Calculated properties

CoSi (#71)
functional: vdW-DF3-opt1
volume: 12 Å³/atom

Fe8Al (I4/mmm)
functional: GGA-PBEsol
volume: 11 Å³/atom

Al₂Ga₃N₄P (#44)
functional: AM05
remark: doubtful: the gap is so narrow that the bands may be crossed or inverted
theoretical band gap: 0.1 eV

In₅N₂PAs₂ (#160)
functional: r²SCAN
energy of formation: -0.1 eV/atom

SiN₃Cl (#11)
functional: PBE0
theoretical band gap: 3.6 eV

2H-MoTe2 (P63/mmc), +2% uniaxial strain along [11-20]
functional: r2SCAN+rVV10
lowest optical phonon at the zone centre (negative if imaginary): 23.04 cm⁻¹
mean lattice thermal conductivity at 300 K: 18.38 W/(m K)
lattice thermal conductivity across the c axis at 300 K: 26.44 W/(m K)
mean lattice thermal conductivity at 300 K with a single isotope of each element: 19.68 W/(m K)
lab value: unstrained MoTe2 (P63/mmc): thermal conductivity = 19 W/(m K) (single crystal, in the basal plane, 300 K, beam-offset TDTR)

PtAl5 (P-3m1)
functional: EAM (force field)
remark: doubtful: it relaxed to a cell whose proportions differ from the given one's by over 8%
bulk modulus: 93 GPa

BaSr2Ca2Te5 (C2/m)
functional: GGA-PBEsol
remark: doubtful
mean electron mass: 0.35 m_e

Al2GeS (I-42d), -1% biaxial strain in the (110) plane
functional: HSE
remark: without LO-TO splitting
top optical phonon: 406 cm-1

BaSrICl3 (R3m)
functional: DD-r2SCANH
theoretical smallest direct gap: 7.334 eV

Mo₂ZnC (#187)
functional: GGA-PBEsol
phonon-limited resistivity at 300 K: 32 μΩ cm

K₂ThCu₂S₄ (#12), (100) plane strained biaxially by +1.5%
functional: r²SCAN
lowest optical phonon at the zone centre (negative if imaginary): 66.82 cm⁻¹
mean electronic relative permittivity: 5.256
long-wavelength refractive index (mean over directions): 2.293

YInGaAlAs₄ (#6)
functional: PET-OMAD-S (machine-learned potential)
energy of formation: -0.4 eV/atom

ZnIn₂SnN₄ (#82)
functional: r²SCAN
density: 6.717 g/cm³
mean distance to the nearest neighbour: 2.086 Å
lattice constant a: 4.886 Å
lattice constant c: 9.728 Å
mean distance from the In site to its 4 nearest neighbours: 2.161 Å

VHfTaC₃ (#164)
functional: PET-OMAD-S (machine-learned potential)
shear modulus (Hill average): 180.9 GPa
Young's modulus (Hill average): 445.0 GPa
elastic constant C11: 506.6 GPa
elastic constant C12: 143.6 GPa
elastic constant C13: 175.2 GPa
elastic constant C33: 469.0 GPa

La₂Pd₂PBiO₂ (#99)
functional: optPBE-vdW
volume: 20 Å³/atom

BaRuAs (#129)
functional: r²SCAN
density: 5.949 g/cm³
mean distance to the nearest neighbour: 2.748 Å
lattice constant a: 4.199 Å
lattice constant c: 9.919 Å
mean distance from the Ba site to its 10 nearest neighbours: 3.582 Å

SbInO3 (Pna21)
functional: SCAN+rVV10
mean electron mass: 1.33 m_e

Ti₆Cd₂Cu (#69)
functional: GGA-PBEsol
transverse speed of sound in a polycrystal: 2.541 km/s
elastic Debye temperature: 332.2 K

NaCdIrH6 (F-43m)
functional: r²SCAN
static permittivity: 20

YAlF₆ (#225), (001) plane strained biaxially by +1.5%
functional: r²SCAN
static permittivity: 5

TiRhPdAg (#47)
functional: GGA-PBEsol
lowest optical phonon at the zone centre (negative if imaginary): 99.92 cm⁻¹

Lu₃Cu₂AgO₆ (#12)
functional: GGA-PBEsol
shear modulus (Hill average): 36.30 GPa
Young's modulus (Hill average): 99.63 GPa
highest zone-centre vibration of the computed cell: 660.2 cm⁻¹
energy of mixing from LuCuO2 and LuAgO2 in the R-3m structure: 13.28 meV/atom
Poisson's ratio (Hill average): 0.372
longitudinal speed of sound in a polycrystal: 4.702 km/s

ZrAuGa₂ (#123)
functional: optB88-vdW
volume: 18 Å³/atom

Mg₃Se₂Te (#44)
functional: HSE
transverse speed of sound in a polycrystal: 2.154 km/s
elastic Debye temperature: 235.3 K

MnIn (Pm-3m)
functional: v2-sregTM
remark: not the ground state
net moment: 1.7 μB/atom

ordered Mg₀.₂₅Cd₀.₅Hg₀.₂₅S (#6), -2.4% uniaxial deformation along [001]
functional: r²SCAN
static permittivity: 10

3R-WSe₂ (#160), (0001) plane strained biaxially by -0.5%
functional: GFN1-xTB (tight binding)
remark: doubtful: it relaxed to a cell whose proportions differ from the given one's by over 8%
energy relative to the unstrained cell: 0.612 meV/atom
mean in-plane stress, positive in tension: -1.041 GPa

CdTiSeO₆ (#149), in the unit cell of CdTiTeO₆
functional: GW (G0W0@r2SCAN)
theoretical smallest direct gap: 3.388 eV

PtAs2 (Pa-3)
functional: PET-MAD-S 1.6 (machine-learned potential)
mean lattice thermal conductivity at 300 K: 22.09 W/(m K)
mean lattice thermal conductivity at 300 K with a single isotope of each element: 22.20 W/(m K)
lab value: thermal conductivity = 40 W/(m K) (300 K)

Nb2VCN2 (Cm)
functional: BLYP
remark: doubtful: it includes the strain energy of another functional's geometry
energy of formation: -0.9 eV/atom

ZrAuCu₄ (#216)
functional: AM05
volume: 14 Å³/atom